Cd2Nb2O7 (I41md) | DFT-r2SCAN | cell volume per atom: 12.8 A^3/atom; vs lab value: Cd2Nb2O7 (Fd-3m): volume 12.67 Å³/atom (diffraction)
Li8Ga3C18 (P3m1) | r2SCAN+rVV10 | cell volume per atom: 10.3 A^3/atom
Zr2W3Os(10-11) (R-3m) | DFT-r2SCAN | work function Φ: 3.02 eV
Zr3In2C2 (R-3m) | DFT-r2SCAN | cell volume per atom: 17.9 A^3/atom
Rb4Nb12O19(001) (I4/mmm) | DFT-r2SCAN | work function Φ: 1.35 eV
PaPt5Al (P4/mmm) | DFT-r2SCAN | ΔE_f: -1.01 eV/atom
WSeS (P-6m2) | the study of doping limits (r2SCAN+rVV10, against HSE06's band edges) | p-type doping limit relative to the valence band maximum: -1.96 eV | n-type doping limit below the conduction band minimum: -1.40 eV
MgZnAs2 (Pca21) | DFT-r2SCAN | ρ_calc: 4.81 g/cm3 | decomposition energy (negative if stable): 83 meV atom⁻¹ | E_coh per atom: 2.61 eV/atom
Be3SiPS2Cl3 (Fmm2) | r2SCAN+rVV10 | calculated band gap: 3.47 eV
MgV2Si4O10(OH)F (P1), neutral silicon vacancy defect (Va_Si) | r2SCAN+U | total magnetic moment change ΔM upon vacancy formation: 2 μ_B
Cu5Zr12N18 (P-62m) | DFT-r2SCAN | shear modulus: 44 GPa | E: 123 GPa
CdIn2GeN4 (I-42m) | DFT-r2SCAN | B_0: 150 GPa
In2TeSe (R3m), (0001) surface | DFT-r2SCAN | E_surf: 0.03 J m⁻²
BaAg2SiSe4 (I222) | DFT-HSE06 | calculated lowest direct bandgap: 1.44 eV
Ni2GaO2(BO3) ludwigite | DFT-HSE06 | calculated lowest direct bandgap: 4.82 eV | ρ_calc: 5.54 g/cm3 | decomposition energy (negative if stable): -15 meV atom⁻¹
Ba2LaV2O7 (I4/mmm) | DFT-r2SCAN | shear modulus: 70 GPa | E: 181 GPa
double perovskite Ca2GaTaO6 | DFT-r2SCAN | ΔE_f: -3.05 eV/atom
LiCu4Mg5(SO4)5F5 (P-1) | derived from HSE06, and from the study of self-trapping (r2SCAN, with the carrier's self-interaction removed), with any spin-orbit correction | calculated band gap (including any spin-orbit correction) minus the self-trapped hole level depth: 1.51 eV
La2PtN2 (I4/mmm) | r2SCAN+rVV10 | total magnetic moment per atom: 0.00 Bohr magnetons per atom
Li3YAu12 (Im-3m) | DFT-r2SCAN | ρ_calc: 14.85 g/cm3 | E_coh per atom: 3.53 eV/atom | DOS(E_F): 0.35 per eV per atom
ErIr3B(111) (Pm-3m) | RPBE | ΔE_N (RPBE): -0.81 eV
Hf2OsAl3 (P63/mmc) | DFT-r2SCAN (remark: the magnetic order is undecided) | total magnetic moment per atom: 0.05 Bohr magnetons per atom
Ni8IrAl8Si2 (R3m) | DFT-r2SCAN | B_0: 180 GPa
NdMoN3 (R3c), neutral nitrogen vacancy defect (VN) | DFT-r2SCAN (remark: 4f moments left out) | total magnetic moment change ΔM upon vacancy formation: 0.97 μ_B
Mn3N (Cmmm) | DFT-r2SCAN | ρ_calc: 6.10 g/cm3 | decomposition energy (negative if stable): 7 meV atom⁻¹ | E_coh per atom: 3.99 eV/atom | DOS(E_F): 0.42 per eV per atom
Ga3Cl7 (Pna21) | r2SCAN+rVV10 | ρ_calc: 2.88 g/cm3 | decomposition energy (negative if stable): 14 meV atom⁻¹ | E_coh per atom: 3.12 eV/atom; vs lab value: density 2.74 g/cm³
CuTcO4 (P21/c) | DFT-r2SCAN | B_0: 151 GPa
HfSeS (P3m1) | DFT-r2SCAN | calculated band gap: 1.11 eV
Nb3Au2(112) (I4/mmm) | r2SCAN+rVV10 | E_surf: 2.26 J m⁻²
Pd3Zn23 (P-6) | DFT-r2SCAN | ρ_calc: 8.33 g/cm3 | decomposition energy (negative if stable): 14 meV atom⁻¹ | E_coh per atom: 1.96 eV/atom | DOS(E_F): 0.22 per eV per atom
CuZnTi4N3(0001) (P3m1) | RPBE (remark: on the Zn side of (0001), C next to Zn, O to Ti and Zn) | RPBE dissociative adsorption energy of CO2 (adjacent fragments): 0.60 eV
TiV2O7 (R-3) | r2SCAN+U | calculated lowest direct bandgap: 2.67 eV